Q: What does PBE give for a neutral In vacancy (V_In) (site 2 of 2) in In2GaAs3 (space group P3m1, trigonal) (24-atom cell, from the pure elements) (remark: doubtful)?
A: The defect formation energy is 2.92 eV.

Q: What does PBE give for NiAg3Al6 (space group P-3m1, trigonal)?
A: The cell volume per atom is 17.0 Å³ per atom.

Task: estimate the r²SCAN result for Zn substituting for Ga in Sc2InGaO6 (space group R3) (1 in 4).
Answer: substitution energy 3.22 eV

Task: estimate the PBE result for a Se dopant on a Cl site (Se_Cl) in a sheet of ZrNCl (1 in 8) (remark: doubtful: the moment doesn't fit the electron count, so bands are partly filled on this k-mesh).
Answer: calculated largest energy gap near the Fermi level 1.705 eV and calculated energy gap between occupied and unoccupied states 0.000 eV

Q: What does MACE-MPA-0 (machine-learned potential) give for WMoN (space group R3m, rhombohedral)?
A: The cell volume per atom is 11.9 Å³ per atom.

Task: estimate the PBE result for a neutral O vacancy (V_O) (site 3 of 4) in ordered Hf0.5Zr0.5O2 (space group P2_1/m, monoclinic) (24-atom cell, from the pure elements).
Answer: defect formation energy 6.02 eV

Task: estimate the PBE+D3(BJ) result for a sheet of CdTeMoO6 (space group P-421m) (1 layer).
Answer: ionization potential (IP) 8.03 eV

Task: estimate the PBEsol result for a sheet of Bi4Te5S.
Answer: mixing energy relative to isostructural Bi2Te3 and Bi2S3 sheets 19.43 meV per atom

Q: What does PBEsol give for a neutral C vacancy (V_C) (next to 6 Zr) in ordered Hf0.25Zr0.75C (space group P4/mmm, tetragonal) (32-atom cell)?
A: The average nearest-neighbor outward relaxation at the defect site is 0.068 Å and the largest displacement magnitude among host-lattice atoms is 0.077 Å.

Task: estimate the LDA result for the (10-10) surface plane of Hf2S (space group P6_3/mmc, hexagonal) (11.6 Å film) (remark: doubtful: it includes the strain energy of another functional's geometry).
Answer: surface energy γ 2.34 J/m²

Task: estimate the PBE result for Y2TaNbO8 (space group P-1, triclinic) (remark: doubtful: the cell and its end members may not have kept one structure).
Answer: excess enthalpy over a mechanical mixture of P21/c YNbO4 and P21/c YTaO4 0.214 meV per atom

Q: What does LDA give for a Se dopant on a P site (Se_P) in TiVP2Te6 (space group C2, monoclinic) (25% Se)?
A: The average DOS within approximately ±0.4 eV of the Fermi level is 0.672 states/eV per atom, the spin polarization P close to the Fermi level is 29.00 %, the M_tot per cell is 3.657 Bohr magnetons and the maximum spin magnetic moment on a single atom is 1.746 Bohr magnetons.

Q: What does PBEsol give for the (1 1 0) surface plane of Ti2CN (space group P4/mmm, tetragonal) (8.5 Å film)?
A: The surface energy γ is 1.62 J/m².

Task: estimate the PBEsol result for the (11-20) surface plane of PdAu (space group P-6m2, hexagonal) (7.0 Å film).
Answer: surface energy γ 1.61 J/m²

Q: What does r²SCAN give for the (10-10) surface plane of MnPdGe (space group P-62m, hexagonal) (10.2 Å film) (remark: doubtful: it includes the strain energy of another functional's geometry)?
A: The surface energy γ is 1.29 J/m².

Task: estimate the r²SCAN result for the (1 1 0) surface plane of HfTiGe2Si2 (space group F222, orthorhombic) (8.6 Å film).
Answer: work function 4.11 eV

Task: estimate the PBE result for the (0001) surface plane of beta-Ge3N4 (space group P6_3/m, hexagonal) (4.7 Å film).
Answer: electron affinity 5.77 eV

Q: What does revPBE give for the (110) surface of TiNi2AuZn2 (space group P4mm) (8.4 Å film)?
A: The surface energy γ is 1.57 J/m².

Task: estimate the PBE result for ordered Hf0.5Zr0.5Se3 (space group Pm, monoclinic).
Answer: calculated electronic band gap 0.00 eV

Q: What does LDA give for Cu3TaSe3S (space group R3m) (remark: doubtful: it includes the strain energy of another functional's geometry)?
A: The excess enthalpy over a mechanical mixture of P-43m Cu3TaS4 and P-43m Cu3TaSe4 is -4.211 meV per atom.

Task: estimate the LDA result for VCuO4 (space group Imma, orthorhombic) (remark: doubtful: the average over energy may be far from the value at the Fermi level itself, and can even change the other way).
Answer: average DOS within approximately ±0.4 eV of the Fermi level 0.291 states/eV per atom

Q: What does PBEsol give for LiSr2Ge3 (space group Pnnm, orthorhombic)?
A: The unit-cell parameter a is 11.01 Å, the lattice parameter b is 11.73 Å, the c-axis lattice parameter is 4.562 Å, the ρ_calc is 4.508 g/cm³, the ⟨dNN⟩ is 2.770 Å and the minimum atomic pair distance r_min is 2.467 Å.

Q: What does HSE06@PBE give for a sheet of WSSe (space group P-3m1, trigonal) (1 layer)?
A: The calculated minimum direct band gap is 2.226 eV.
Measurements on WSSe (alloy, P63/mmc) find an optical gap of 1.77 eV (1 layer, micro-photoluminescence peak).

Task: estimate the PBE result for NaMo3Se3 (space group P63/m) (remark: doubtful: it includes the strain energy of another functional's geometry).
Answer: ΔHf -0.63 eV per atom